Simulation summary

* Ga2NiLi3 (P3m1, trigonal): r2SCAN magnetic moment per atom 0.00 μB per atom
* Ir2NdK3O9 (P-3m1, trigonal): r2SCAN ρ 6.34 g/cc, E_compound − E_competing phases 17 meV per atom
* Ni2MgO3 (I4/mmm, tetragonal): r2SCAN ρ 5.78 g/cc, E_compound − E_competing phases 7 meV per atom, E_coh 5.04 eV/atom
* Ir3Nb5 (P6_3/mcm, hexagonal): r2SCAN ρ 12.58 g/cc, E_compound − E_competing phases 118 meV per atom, E_coh 7.11 eV/atom, density of states at the Fermi level 0.93 per eV per atom
* Rb2Al2H3 (C2/m): r2SCAN calculated E_gap 0.73 eV
* Zn3Cs2N2S (Cm, monoclinic): r2SCAN calculated E_gap 1.47 eV
* Ru3VTa2 (P2/m, monoclinic): PBE largest local moment 1.00 μB, saturation magnetisation μ_0M_s 0.16 T, Fermi-level spin polarization magnitude 9 %, energetic preference for ferromagnetism over the lowest-lying alternative ordering 0.6 meV per magnetic atom
* Pt2YCa (P4/mmm, tetragonal): r2SCAN magnetic moment per atom 0.00 μB per atom
* LiOH·2H2O (P4mm): r2SCAN+D4 magnetic moment per atom 0.00 μB per atom
* GaNi2MgH (P4/mmm, tetragonal): LDA ρ 6.86 g/cc, density of states at the Fermi level 0.29 per eV per atom
* LuYSe2F2 (Immm): r2SCAN calculated smallest direct gap 2.85 eV
* Al3V(OH)12 (P1): HSE06 calculated E_gap 3.43 eV
* LaF3 (Pmmn, orthorhombic): HSE06 atomic volume 13.7 Å³/atom [experimental value: LaF3 (P-3c1): volume 13.69 Å³/atom (diffraction)]
* BeLi2Cl4 (I-42m, tetragonal): HSEsol calculated smallest direct gap 7.61 eV, ρ 1.84 g/cc
* Ca2SbN3 (C2/m, monoclinic): HSE06 calculated E_gap 2.32 eV
* FeDyGe2 (P2_1/m, monoclinic): r2SCAN (remark: 4f moments left out) largest local moment 1.75 μB, saturation magnetisation μ_0M_s 0.00 T, Fermi-level spin polarization magnitude 0.0 %, energetic preference for ferromagnetism over the lowest-lying alternative ordering -68 meV per magnetic atom